Computed values

| Formula | Symmetry | System | Functional | Mean atomic volume [Å³ per atom] | experiment |
|---|---|---|---|---|---|
| ordered Na0.5Li0.5ScS2 | P3m1 | (2,2) superlattice | PBEsol | 19 | - |
| Sc2AgCu | Cmcm | - | PBEsol | 18 | - |
| ordered GeS0.25Se0.75 | Pm | - | rev-vdW-DF2 | 23 | - |
| CuHg2BSe4 | I-4 | - | r²SCAN | 22 | - |
| Ba2ZrPbO6 | C2/m | - | HSE06 | 15 | - |
| Sr2Au | Fm-3m | - | PET-OMat-S (machine-learned potential) | 38 | - |
| TlCuO2 | P63/mmc | - | r²SCAN | 15 | - |
| ordered Zr0.5Ti0.5Si0.5Ge0.5 | Pmmm | (1,1) superlattice | WC | 17 | - |
| SrNiRuSiGe | P-4m2 | (2,2) superlattice | r²SCAN | 18 | - |
| CoIr2Si2 | P-3m1 | - | HSE06 | 13 | - |
| RuInSn | P4/nbm | 2 + 2 superlattice | PBEsol | 20 | - |
| CaAu3Ga | I4mm | - | PBEsol | 20 | CaAu3Ga (Pa-3): volume 18.77 Å³/atom (273 K, diffraction) |